| Formula | Symmetry | Case | Method | Remark | Formation energy from the elements [eV/atom] | expt. |
|---|---|---|---|---|---|---|
| Pt₆SnPb | R3̄m, no. 166 | SL with (m, n) = (2, 2) | PBEsol | - | -0.24 | - |
| CaPbCu₄O₆ | P2₁/m, no. 11 | SL with (m, n) = (2, 2) | LDA | doubtful: it includes the strain energy of another functional's geometry | -1.18 | - |
| ScGaNb₂O₈ | P1̄, no. 2 | SL with (m, n) = (2, 2) | PBEsol | - | -2.81 | - |
| ordered Ba₀.₅Sr₀.₅Pb₂ | P2/m, no. 10 | SL with (m, n) = (1, 1) | r²SCAN | - | -0.59 | - |
| rock-salt indium arsenide | Fm3̄m, no. 225 | - | r²SCAN | - | -0.16 | InAs (zincblende, F-43m): formation enthalpy -57.7 kJ/mol (300 K) |
| MoWAg₂CuAl₃ | P4mm, no. 99 | SL with (m, n) = (1, 1) | PET-MAD-S 1.6 (machine-learned potential) | - | 0.18 | - |
| ordered Hf₀.₅Zr₀.₅Ni₂Si₂ | Cmmm, no. 65 | SL with (m, n) = (1, 1) | optPBE-vdW | - | -0.72 | - |
| LaV₂Si₂C | P4/mmm, no. 123 | - | MACE-MPA-0 (machine-learned potential) | - | -0.66 | - |
| LuScSe₄ | P4/nmm, no. 129 | SL with (m, n) = (4, 4) | PET-OMat-S (machine-learned potential) | - | -1.36 | - |
| CrPt | P4/mmm | - | TM | - | -0.11 | - |
| ordered Cr₃Sn₀.₅Ge₀.₅ | P3̄m1, no. 164 | SL with (m, n) = (2, 2) | r²SCAN | - | 0.39 | - |
| ordered GeS₀.₂₅Se₀.₇₅ | Pm, no. 6 | - | r2SCAN+rVV10 | - | -0.23 | - |
| TiNbCo₄ | F4̄3m, no. 216 | SL with (m, n) = (1, 1) | vdW-DF-cx | doubtful: it includes the strain energy of another functional's geometry | -0.27 | - |
| ordered Hf₀.₅Zr₀.₅TiGe | P4mm, no. 99 | SL with (m, n) = (1, 1) | WC | doubtful: it includes the strain energy of another functional's geometry | -0.77 | - |
| Ca₆S₅ | C2/m, no. 12 | - | PET-OMAD-S (machine-learned potential) | - | -1.98 | - |
| Sr₂Al₂Sn₃ | C2/m, no. 12 | - | SevenNet-l3i5 (machine-learned potential) | - | -0.34 | - |
| ordered Pb₂CdSe₁.₅S₁.₅ | Pmmn, no. 59 | SL with (m, n) = (2, 2) | PBEsol | - | -0.51 | - |
| Pd₂AgAl | P4/mmm, no. 123 | - | SevenNet-l3i5 (machine-learned potential) | - | -0.66 | - |
| LiCoIrSi | R3̄m, no. 166 | SL with (m, n) = (2, 2) | r2SCAN+rVV10 | - | -0.50 | - |
| LaCeCu₂Si₂ | P6̄m2, no. 187 | SL with (m, n) = (2, 2) | r²SCAN | doubtful: it includes the strain energy of another functional's geometry | -0.63 | - |
| Cu₂AuGaS₄ | I4̄2m, no. 121 | - | MACE-MPA-0 (machine-learned potential) | - | -0.29 | - |
| KAu2As | I-42d | - | PBEsol | - | -0.22 | - |
| Pt₃Al | Pm3̄m, no. 221 | - | r2SCAN+rVV10 | doubtful: it includes the strain energy of another functional's geometry | -0.72 | Pt3Al (P4/mbm): formation enthalpy -280 kJ/mol (quoted from the de Boer 1988 and Pretorius 1991 compilations) |
| ScNiGa | Imma, no. 74 | - | r2SCAN+rVV10 | - | -0.65 | - |